Computed values

PBEsol run on orthorhombic perovskite BiInO₃ (space group Pna2₁), +0.75% (100) biaxial strain finished: theoretical smallest direct gap = 2.946 eV
PET-MAD-S 1.6 (machine-learned potential) run on PbHg2Zn3Se6 (space group Pmm2) (remark: without LO-TO splitting) finished: top optical phonon = 219 cm⁻¹
MACE-MPA-0 (machine-learned potential) run on Li₂CuBiS₄ (space group I4̄2m) (remark: without LO-TO splitting) finished: top optical phonon = 371 cm⁻¹
RPA@r2SCAN run on Cr₅W₄ (space group P3̄m1) finished: energy of formation = 0.08 eV per atom
PBEsol run on Zr₃CN₂ (space group P6̄m2) finished: density of states within about 0.4 eV of the Fermi level = 0.261 states/eV per atom
PBEsol run on MoSe₂ (space group Pa3̄) finished: net moment = 0.62 μB per atom
LAK run on Hf₄TaSe₅Te₅ (space group P3m1) finished: density of states within about 0.4 eV of the Fermi level = 0.262 states/eV per atom
HSE06 run on CuAg₅As₂S₈ (space group C2), P = 0.5 GPa finished: volume = 21.9 Å³ per atom
r2SCAN+rVV10 run on InSbS₂ (space group R3m) finished: energy of formation = -0.35 eV per atom
vdW-DF3-opt1 run on Ti₅NbIr₆ (space group Immm) finished: density of states within about 0.4 eV of the Fermi level = 0.621 states/eV per atom
PET-OMAD-S (machine-learned potential) run on Ag₂AuAl (space group P4/mmm) finished: volume = 16.3 Å³ per atom
PBEsol run on VMnIrRh (space group Pmmm) (remark: doubtful) finished: theoretical band gap = 0.00 eV
WC run on CoNi₄Ag₃ (space group P4mm) finished: net moment = 0.49 μB per atom
PBEsol run on Sc5SbTe4 (space group Immm) (remark: without LO-TO splitting) finished: top optical phonon = 224 cm⁻¹
r2SCAN run on AuTePSe (space group R3m) finished: density = 6.724 g/cm³, mean distance to the nearest neighbour = 2.546 Å, lattice constant a = 4.475 Å, lattice constant c = 18.56 Å, mean distance from the Au site to its 4 nearest neighbours = 2.667 Å
LAK run on anatase TiO₂, uniaxial [100] strain of -1.5% finished: volume = 11.7 Å³ per atom [experimental value: unstrained TiO2 (I41/amd): volume = 11.35 Å³/atom (298 K, diffraction)]
r2SCAN+rVV10 run on GaBN₂ (space group Aem2), P = 2 GPa finished: theoretical band gap = 3.01 eV
MACE-MPA-0 (machine-learned potential) run on ZnWN₂ (space group P6₃mc) finished: elastic constant C44 = 38.78 GPa, Poisson's ratio (Hill average) = 0.348, longitudinal speed of sound in a polycrystal = 5.689 km/s, transverse speed of sound in a polycrystal = 2.749 km/s, elastic Debye temperature = 417.3 K
PET-MAD-S 1.6 (machine-learned potential) run on Cu2ZnGeSe4 (space group Ama2) finished: bulk modulus = 63 GPa
MGGAC run on NbW3Se5Te3 (space group P3m1), +3% uniaxial strain along [0001] (remark: doubtful: the run may have ended in a false, metastable or unconverged electronic or spin state) finished: density of states within about 0.4 eV of the Fermi level = 0.247 states/eV per atom
r2SCAN run on AgZnGaSe₃ (space group Cm), uniaxial [010] strain of +0.5% finished: energy relative to the unstrained cell = 0.124 meV/atom, uniaxial stress, positive in tension = 0.321 GPa
GFN1-xTB (tight binding) run on pseudobrookite-type MgTi₂O₅, sheared by +1.8% between the [010] and [100] axes (remark: doubtful) finished: mean electron mass = 2.26 electron masses
r2SCAN run on AsNiO₃ (space group Pnma) (remark: not the ground state; doubtful: the cells may be in different spin or electronic states, so their differences needn't come from the stated change) finished: volume = 10.5 Å³ per atom
SevenNet-l3i5 (machine-learned potential) run on KLi₃Ta₄O₁₂ (space group Im3̄) finished: lowest optical phonon at the zone centre (negative if imaginary) = 39.72 cm⁻¹
PBEsol run on Mg₃BN₃ (space group P4/mmm), -0.75% (100) biaxial strain (remark: doubtful: the gap is so narrow that the bands may be crossed or inverted) finished: theoretical band gap = 0.05 eV
PBEsol run on CsInVCl₆ (space group P312), ↑↑ spin arrangement finished: lattice constant a = 6.499 Å, lattice constant c = 7.684 Å, density = 3.021 g/cm³, mean distance to the nearest neighbour = 2.552 Å
HSE06 run on HfNi₂As₂ (space group I4/mmm) finished: density of states within about 0.2 eV of the Fermi level = 0.334 states/eV per atom
GFN1-xTB (tight binding) run on SiSn (space group P4̄m2) finished: volume = 27.0 Å³ per atom
r2SCAN run on CsCd₄N₂As (space group P4/mmm) finished: density = 6.286 g/cm³, mean distance to the nearest neighbour = 2.565 Å, lattice constant a = 4.205 Å, lattice constant c = 10.24 Å, mean distance from the Cd site to its 2 nearest neighbours = 2.331 Å
PET-OMat-S (machine-learned potential) run on Ba₂SrCu₃As₃ (space group R32), R32 atomic arrangement with 67% mixed pairs finished: volume = 24.8 Å³ per atom
r2SCAN run on Y₂AsBi (space group P4/mmm) finished: volume = 28.2 Å³ per atom
PBEsol run on wurtzite CdS (space group P63mc), -1% biaxial strain in the (10-10) plane (remark: without LO-TO splitting) finished: top optical phonon = 300 cm⁻¹ [experimental value: CdS (F-43m): highest zone-centre phonon = 246 cm⁻¹ (film, 4.1 nm, 100 K, in situ resonant Raman)]